Simulation summary

compound; symmetry; case; experiment; method; remark; result
Sn3C2Ge; P3m1; -; -; PET-OMAD-S (machine-learned potential); without LO-TO splitting; maximum zone-center phonon frequency (no LO-TO splitting) 564 cm-1
CdI2-type palladium ditelluride; -; -; -; DFT (LDA); -; DOS near EF (about ±0.2 eV) 0.477 states/eV per atom
YCo3; R-3m; -2.4% (0001) biaxial strain; unstrained YCo3 (R-3m): ordered moment 0.8 μB (single crystal, for Co, polarised neutron diffraction); DFT (LDA); -; "DOS near EF (about ±0.4 eV) 1.496 states/eV per atom; spin polarisation of the electronic states near the Fermi level -30.42 %; largest local spin magnetic moment μ_spin 1.016 Bohr magnetons"
Ga2Ge2Te5; P-3m1; -; -; rev-vdW-DF2; -; formation energy from the elements -0.13 eV per atom
MnPdPt2; P4mm; -; -; MACE-MPA-0 (machine-learned potential); -; compression modulus 189 GPa
NbPI; P-6m2; -; -; PBE+D3(BJ); -; DOS near EF (about ±0.2 eV) 0.600 states/eV per atom
BiCrS2Br2; Pmm2; +1.2% uniaxial strain along [010]; -; rev-vdW-DF2; -; "lattice constant a 3.747 angstrom; b-axis length 5.235 angstrom; cell length c 8.171 angstrom; volumetric mass density 5.024 g/cm³; average nearest-neighbour interatomic distance 2.602 angstrom; min. Br–1NN distance 2.535 angstrom"
InGaAl2O6; Cm; +4.5% biaxial strain in the (010) plane, other dimensions held; -; DFT-PBE; -; hole effective mass (harmonic mean over directions) 4.817 m_0
Ge2Bi2S5; Cm; -; -; DFT (LDA); -; average volume per atom 23.5 Å3/atom
PdGeO2; R-3m; -; -; DFT-PBEsol; -; average volume per atom 12.0 Å3/atom
Hf4W2BN; P-3m1; -; -; DFT-PBE; -; "volumetric mass density 14.27 g/cm³; average nearest-neighbour interatomic distance 2.466 angstrom; lattice constant a 3.143 angstrom; cell length c 15.06 angstrom; average W-site bond length (12 nearest neighbors) 3.056 angstrom"
Sb2FeGaO6; R3; -3% (0001) biaxial strain; -; DFT-HSE06; -; largest local spin magnetic moment μ_spin 4.170 Bohr magnetons
scandium monotelluride; Fm-3m; -; -; DFT (LDA); -; compression modulus 76 GPa
cubic perovskite barium zirconium oxide; -; fixed SrZrO3 cell; unstrained BaZrO3 (Pm-3m): shear modulus 97.2 GPa (polycrystal, 96% dense, 298 K), Young's modulus 243 GPa; DFT-PBEsol; -; "shear modulus (VRH average) 108.5 GPa; Young's modulus (Voigt–Reuss–Hill average) 274.3 GPa; single-crystal elastic constant C11 382.4 GPa; single-crystal elastic constant C12 99.24 GPa; single-crystal elastic constant C44 90.72 GPa"
NiAs-type titanium(II) telluride; P63/mmc; -; -; HSEsol; -; calculated energy gap 0.00 eV
IrPdNi2Si4; Pm; -; -; DFT-PBEsol; -; average volume per atom 13.2 Å3/atom